Computed values

formula  space group  experiment  method  remark  result
Fe2Ni3  P4/mmm  Fe0.4Ni0.6 (alloy, Fm-3m): saturation moment per atom = 1.5 μB (magnetisation)  DFT (r2SCAN)  -  highest magnetic moment on any atom 3.16 Bohr magnetons; magnetization 1.67 T; spin polarization ratio at the Fermi energy (absolute value) 47 %; magnetic energy difference ΔE = E_other − EFM (lowest-energy other order) 24 meV per magnetic atom
CuSn₂As₃(010) slab  Cc  -  DFT (r2SCAN)  on (010), C next to As, O to As and Sn  kinetic barrier to dissociation of surface-bound CO₂ with the r2SCAN meta-GGA 1.85 eV; activation barrier Ea for dissociative adsorption of CO₂(g) calculated with the r2SCAN functional 1.697 eV; dissociative chemisorption energy of CO₂ with fragments on neighbouring sites at the r²SCAN level 1.58 eV; r2SCAN transition-state energy for CO₂ dissociation 1.70 eV